Simulation summary

orthorhombic CeSI (No. 61) by r2SCAN+rVV10 -> V/N 30.9 Å3/atom; vs observed: volume 30.90 Å³/atom (diffraction)